We ran GW (G0W0@PBE) on ScGa2AlO6 (Cm) and found that its theoretical energy gap is 4.54 eV.
We ran MACE-MPA-0 (machine-learned potential) on PbFe$_2$TiO$_6$ (R3, No. 146) and found that its frequency of the lowest Γ-point optical mode (negative values denote imaginary frequencies) is 83.98 cm-1.
When B2 YZn (Pm-3m, No. 221) is calculated with optB86b-vdW, the volume is 22.2 A^3/atom. As measured, it has a volume of 22.90 Å³/atom (diffraction).
We ran PET-MAD-S 1.6 (machine-learned potential) on HfWO$_5$ (Pmn2$_1$, No. 31) (-0.5% equibiaxial strain in (010)) and found that its strain energy E$_s$ is 0.731 meV per atom and its average in-plane stress (σ$_{xx}$ + σ$_{yy}$)/2 (tensile > 0) is -1.713 GPa.
When fcc Ir is calculated with revTPSS, the volume is 14.1 A^3/atom. When Ir (Fm-3m) is measured, the volume is 14.15 Å³/atom (diffraction).
We ran r2SCAN meta-GGA on Ni2In-type Cu$_2$In (using the Ni$_2$In cell parameters) and found that its theoretical energy gap is 0.00 eV.
When PbCdSe$_2$ (R-3m, No. 166) is calculated with HSE06 hybrid DFT, the theoretical min. direct gap is 1.232 eV.
When cubic KAlO$_2$ is calculated with GGA-PBEsol, the theoretical energy gap is 2.92 eV.